Task: estimate the DFT-PBEsol result for triclinic CaAg2PbSSe3 (space group P1) (at 1 GPa).
Answer: average volume per atom 23.8 Å^3/atom

Q: What does PET-OMat-S (machine-learned potential) give for tetragonal ZrMg2Ga (space group I4/mmm)?
A: The average volume per atom is 20.7 Å^3/atom.

Q: What does r2SCAN+rVV10 give for Mo2CrN (space group P63/mmc)?
A: The average volume per atom is 12.7 Å^3/atom.

Q: What does DFT-r2SCAN give for tetragonal CsKGa2Pb2 (space group P4mm)?
A: The average volume per atom is 35.4 Å^3/atom.

Task: estimate the DFT-r2SCAN result for NaBa2Sr2B3N6 (space group Fmmm).
Answer: average volume per atom 16.4 Å^3/atom

Q: What does DFT-PBEsol give for Cd3In (space group Pm-3m) (+0.8% biaxial strain in the (001) plane)?
A: The average volume per atom is 22.1 Å^3/atom.

Q: What does rev-vdW-DF2 give for trigonal Hf2Sn3S4Se6 (space group P3m1) (biaxial ε∥ = +0.75%, (0001) plane)?
A: The average volume per atom is 24.8 Å^3/atom.

Q: What does BEEF-vdW give for trigonal PbHgSeTe (space group P3m1)?
A: The average volume per atom is 40.1 Å^3/atom.

Q: What does DFT-HSE06 give for Y3ScO6 (space group R-3) (+0.75% biaxial strain in the (10-10) plane)?
A: The average volume per atom is 14.2 Å^3/atom.

Task: estimate the DFT-PBEsol result for orthorhombic CaPtAl2 (space group Cmcm).
Answer: average volume per atom 19.4 Å^3/atom

Q: What does GFN1-xTB (tight binding) give for TiO2(B) (space group C2/m) (+0.5% uniaxial strain along [100])?
A: The average volume per atom is 10.6 Å^3/atom.
Measurements on unstrained TiO2 (P42/mnm) find a volume of 10.41 Å³/atom (diffraction).

Q: What does PET-OMAD-S+D3(BJ) (machine-learned potential) give for monoclinic SnBr2I2 (space group C2/c) (at 1.5 GPa)?
A: The average volume per atom is 32.3 Å^3/atom.

Task: estimate the EAM (force field) result for Zr2Al3 (space group Fdd2) (-1% biaxial strain in the (001) plane) (remark: doubtful: it relaxed to a cell whose proportions differ from the given one's by over 8%).
Answer: average volume per atom 19.8 Å^3/atom

Task: estimate the HSEsol+SOC result for rhombohedral Mo3W3Si2 (space group R32).
Answer: average volume per atom 14.3 Å^3/atom

Task: estimate the DFT-PBEsol result for tetragonal Ga3Al2As5 (space group I-4m2) (uniaxial strain ε = +1.5% along [100]).
Answer: average volume per atom 23.0 Å^3/atom

Q: What does r2SCAN+D3(BJ) give for monoclinic Ca2UAs2O10 (space group C2/m)?
A: The average volume per atom is 13.6 Å^3/atom.

Task: estimate the MACE-MPA-0 (machine-learned potential) result for monoclinic Pb4Cd2Se3Te3 (space group Cm) (at 4.5 GPa).
Answer: average volume per atom 27.9 Å^3/atom

Q: What does PET-OMAD-S (machine-learned potential) give for tetragonal ScRhPtSn (space group I-4m2)?
A: The average volume per atom is 16.6 Å^3/atom.

Task: estimate the DFT-r2SCAN result for TaCu5 (space group P-62m) (+3% uniaxial strain along [0001]).
Answer: average volume per atom 12.9 Å^3/atom

Task: estimate the DFT-HSE06 result for orthorhombic NbW5Mo (space group Fmm2) (biaxial ε∥ = +0.75%, (001) plane).
Answer: average volume per atom 16.1 Å^3/atom

Q: What does DFT-r2SCAN give for Pd7Pb (space group Fm-3m) (at 4 GPa)?
A: The average volume per atom is 15.5 Å^3/atom.

Task: estimate the DFT (LDA) result for cubic Zr4IrRh3As4 (space group P-43m).
Answer: average volume per atom 18.1 Å^3/atom

Q: What does PET-OMAD-S+D3(BJ) (machine-learned potential) give for Ga5P2AsSb2 (space group I-4m2)?
A: The average volume per atom is 23.0 Å^3/atom.

Q: What does DFT-HSE06 give for CsRb3Gd4S8 (space group R-3m)?
A: The average volume per atom is 28.6 Å^3/atom.